We ran r²SCAN on CoAl4 (Imma, No. 74) and found that its bulk elastic modulus is 110 GPa.

When CaYRuH6 (F-43m, No. 216) is calculated with r²SCAN, the bulk elastic modulus is 77 GPa.

We ran r²SCAN on Heusler Co2MnGa (Fm-3m, No. 225) and found that its bulk elastic modulus is 194 GPa.

We ran r2SCAN+rVV10 on Ba2AuInO4 (P4/mmm, No. 123) and found that its bulk elastic modulus is 98 GPa.

We ran r²SCAN on Na2Pt3Ga (R-3m, No. 166) and found that its bulk elastic modulus is 117 GPa.

We ran r2SCAN+U on GdNi(SO4)(OH)3 (Pnma) and found that its bulk elastic modulus is 81 GPa.

We ran r²SCAN on ScMgIn (P63/mmc) and found that its bulk elastic modulus is 62 GPa.

We ran r²SCAN on CrB-type YCo and found that its bulk elastic modulus is 70 GPa.

We ran r²SCAN on Rb3SmF6 (P2_1/c, No. 14) and found that its bulk elastic modulus is 30 GPa.

We ran r²SCAN on Fe2Co3Al (P-3m1, No. 164) and found that its bulk elastic modulus is 207 GPa.

When TiMo2AlC2 MAX phase is calculated with r²SCAN, the bulk elastic modulus is 233 GPa.

We ran r²SCAN on NaGdCl4 (P-1) and found that its bulk elastic modulus is 22 GPa.

We ran r²SCAN on LuB12 (lutetium dodecaboride) (Fm-3m, No. 225) and found that its bulk elastic modulus is 225 GPa. When LuB12 (Fm-3m) is measured, the bulk modulus is 224.9 GPa (experimental value quoted from Czopnik et al.).

We ran r²SCAN on SrYNi2P2 (P6_3/mmc, No. 194) and found that its bulk elastic modulus is 104 GPa.

We ran r²SCAN on Zr2Ru5SiB2 (P4/mbm) and found that its bulk elastic modulus is 261 GPa.

We ran r2SCAN+rVV10 on defect chalcopyrite zinc aluminum telluride and found that its bulk elastic modulus is 37 GPa.

When CsBaI3 (Pnma) is calculated with r2SCAN+rVV10, the bulk elastic modulus is 13 GPa.

We ran r2SCAN+U on Ba2V3O9 (Cc, No. 9) and found that its bulk elastic modulus is 84 GPa.

We ran r2SCAN+U+rVV10 on CoPt3O6 (Cmmm) and found that its bulk elastic modulus is 228 GPa.

When MgGeAs2 (magnesium germanium arsenide) (I-42d, No. 122) is calculated with r2SCAN+rVV10, the bulk elastic modulus is 61 GPa.

When LiHf24Si15 (Imm2) is calculated with r²SCAN, the bulk elastic modulus is 145 GPa.

We ran r²SCAN on Ba7Ru16VO48 (P31m, No. 157) and found that its bulk elastic modulus is 81 GPa.

When BiInO2 (P6_3/mmc, No. 194) is calculated with r²SCAN, the bulk elastic modulus is 126 GPa.

We ran r²SCAN on Hf2Ni3Si (P6_3/mmc, No. 194) and found that its bulk elastic modulus is 192 GPa.

When moganite (silica) is calculated with r²SCAN, the bulk elastic modulus is 26 GPa. In the lab, SiO2 (amorphous, fused silica) shows a bulk modulus of 37 GPa (approximate value).

We ran r²SCAN on Sc2Zn2Al (Cmmm) and found that its bulk elastic modulus is 84 GPa.

When Sc8Ti9RhB36 (R-3m, No. 166) is calculated with r²SCAN, the bulk elastic modulus is 228 GPa.

When La2InN (P6_3/mmc, No. 194) is calculated with r²SCAN, the bulk elastic modulus is 61 GPa.

When LaHfPt (P4/nmm) is calculated with r²SCAN, the bulk elastic modulus is 96 GPa.

We ran r2SCAN+rVV10 on Ca3WO6 (tricalcium tungstate) (R3, No. 146) and found that its bulk elastic modulus is 123 GPa.

When ErFe2Si2 (I4/mmm, No. 139) is calculated with r²SCAN, the bulk elastic modulus is 133 GPa.

We ran r²SCAN on NiPd4Al (Cmmm) and found that its bulk elastic modulus is 177 GPa.